Computed values

Calculations on the (100) facet of Ge2LaPtRh (P4/nmm, tetragonal) (film thickness 4.3 Å) with PBEsol+DMFT yield a maximum dynamically screened moment of a d shell in the paramagnetic state of 0.026 Bohr magnetons, a largest instantaneous d-shell magnetic moment of 1.173 Bohr magnetons and a quasiparticle mass enhancement 1/Z of 1.022.
Calculations on the (100) facet of Ca2MgNi2 (Immm, orthorhombic) (film thickness 8.3 Å) with vdW-DF-cx yield a work function φ of 3.19 eV.
Calculations on the (100) facet of HfMn2P2 (I4/mmm, tetragonal) (film thickness 3.8 Å) with PBEsol+SOC yield a magnetic moment per atom of 1.18 Bohr magnetons per atom.
Calculations on Ba2SrAu3In9 (Fmm2) with r2SCAN yield a theoretical density of 8.025 g/cm3, a mean nearest-neighbour (NN) spacing of 2.935 angstrom, a unit-cell parameter a of 6.729 angstrom, a lattice parameter b of 20.13 angstrom, a c-axis length of 12.14 angstrom and a mean bond length at the Ba site for 16-fold coordination of 3.747 angstrom.
Calculations on lead on the indium site (Pb_In) (site 6 of 6) in In6SSe3Te2 (P3m1, trigonal) (1-in-18 replacement) with r2SCAN+D3(BJ) yield an energy of substitution of 1.31 eV.
With HSE06, we obtain for epsilon-Fe3Ge a magnetic moment per atom of 2.02 Bohr magnetons per atom. Experiment gives it a saturation moment per atom of 1.65 μB (Ni3Sn type (D019), extrapolated to 0 K).
Calculations on CoPt3 (P4/mmm, tetragonal) with LDA yield a magnetic moment per atom of 0.69 Bohr magnetons per atom. As measured, Co0.25Pt0.75 (Pm-3m) has a saturation moment per atom of 0.7 μB.
With WC, we obtain for GaIn2P3 (Pmm2, orthorhombic) a calculated width of the largest electronic gap close to EF of 0.863 eV and a calculated E_gap (HOMO-LUMO) of 0.863 eV.
With r2SCAN+SOC, we obtain for As substituting for P (8-fold site) in MgY2Rh4P3 (C222) (1 in 9) a D(E) averaged from about 0.4 eV below to about 0.4 eV above EF of 0.410 states/eV per atom.
With MACE-MPA-0 (machine-learned potential), we obtain for Nb2Ta3Te4 (Cm, monoclinic) a max. Γ phonon freq. (computed cell) of 194.1 cm⁻¹.
With LAK, we obtain for ruthenium on the niobium site (Ru_Nb) in AlB2-type niobium diboride (P6/mmm, hexagonal) (x_Ru = 25%) a D(E) averaged from about 0.4 eV below to about 0.4 eV above EF of 0.303 states/eV per atom.
Calculations on the (0001) facet of InMg2Ru (P6_3/mmc, hexagonal) (film thickness 12.5 Å) with HSE06 (remark: doubtful: it includes the strain energy of another functional's geometry) yield a surface energy γ of 1.02 J m⁻².
With PBEsol, we obtain for the (010) surface of InBiTe (Pnma) (6.7 Å film) a VBM depth below vacuum of 4.07 eV.
With HSE06, we obtain for indium on the aluminum site (In_Al) (site 2 of 3) in ordered Ga0.5Al0.5P (C2, monoclinic) (1-in-9 replacement) (remark: doubtful: it includes the strain energy of another functional's geometry) an energy of substitution of 0.96 eV.
With r2SCAN, we obtain for BeCs4P2 (R-3m, rhombohedral) a cell volume per atom of 40.9 Å^3/atom.
Calculations on a (100) film of Na4InBr5 (about 14 Å thick ({310} on the underlying cubic axes), with Li for the outermost Na) with HISS yield an EA of 1.85 eV.
Calculations on the neutral aluminum self-interstitial (Al_i) in Al2Ga6NP7 (Cm, monoclinic) (48 atoms per supercell, pure elements as reference) with HSE06 (remark: doubtful: it includes the strain energy of another functional's geometry) yield an E_f of 4.15 eV.
With vdW-DF-cx, we obtain for the (001) surface of RhAsTe (P213) (9.2 Å film) a work function φ of 4.74 eV.
Calculations on Cl substituting for Se in Zn3SSeTe (Imm2) (1 in 5) with MACE-MPA-0 (machine-learned potential) yield an energy of substitution of 0.10 eV.
Calculations on ordered PtSe1.5Te0.5 (Pm, monoclinic) with r2SCAN+D3(BJ) yield a D(E) averaged from about 0.4 eV below to about 0.4 eV above EF of 0.277 states/eV per atom.
Calculations on lead on the silver site (Pb_Ag) (10-fold site) in Ag9LaZn3 (P-1, triclinic) (1-in-18 replacement) with r2SCAN+SOC yield a D(E) averaged from about 0.4 eV below to about 0.4 eV above EF of 0.366 states/eV per atom.
Calculations on Zr2Pt2S3Se5 (Pm) with rev-vdW-DF2 yield a ΔHf of -0.93 eV per atom.
With HSE03, we obtain for ruthenium on the rhodium site (Ru_Rh) in Cu2Rh2Zn3 (R-3m, rhombohedral) (x_Ru = 12.5%) a D(E) averaged from about 0.4 eV below to about 0.4 eV above EF of 0.403 states/eV per atom.
With SOGGA, we obtain for the (100) surface of WFe2Ni (I-4m2) (5.4 Å film) a work function φ of 4.69 eV.
Calculations on neutral lanthanum on the gold site (La_Au) in AuCaCuLa (F-43m, cubic) (32 atoms per supercell, pure elements as reference) with PET-OMAD-S (machine-learned potential) yield an E_f of 1.87 eV.
With r2SCAN+D3(BJ), we obtain for ZrOTe (P4/nmm) a cell volume per atom of 19.8 Å^3/atom.
Calculations on BaO8Sr5Ti (P4/mmm, tetragonal) (middle pair) with WC (remark: doubtful: it includes the strain energy of another functional's geometry) yield a pair binding energy (negative = bound) of 0.001 eV.
Calculations on scandium on the molybdenum site (Sc_Mo) (site 1 of 2) in Mo2S8TiV (P3m1, trigonal) (1-in-6 replacement) with HSE06+D3(BJ) (remark: doubtful: it includes the strain energy of another functional's geometry) yield an energy of substitution of 0.18 eV.
With HSE06, we obtain for a thin film exposing the (11-20) face of Co3PtRh (approximately 8 Å thick) a D(E) averaged from about 0.2 eV below to about 0.2 eV above EF of 0.277 states/eV per atom, a spin polarization ratio near the Fermi energy of 1.88 % and a highest spin magnetic moment among all atomic sites of 2.308 Bohr magnetons.
Calculations on aluminum on the boron site (Al_B) in BLaS3 (C2/m, monoclinic) (1-in-8 replacement) with PBEsol yield an energy of substitution of -1.00 eV.
With HSE06, we obtain for the (100) facet of Ga3V5 (I-4m2, tetragonal) (film thickness 3.6 Å) a D(E) averaged from about 0.2 eV below to about 0.2 eV above EF of 0.352 states/eV per atom.
Calculations on Co5Fe7Pd2 (P4/mmm, tetragonal) with HSE06 yield a D(E) averaged from about 0.4 eV below to about 0.4 eV above EF of 0.281 states/eV per atom, a spin polarization ratio near the Fermi energy of -21.13 % and a highest spin magnetic moment among all atomic sites of 3.490 Bohr magnetons.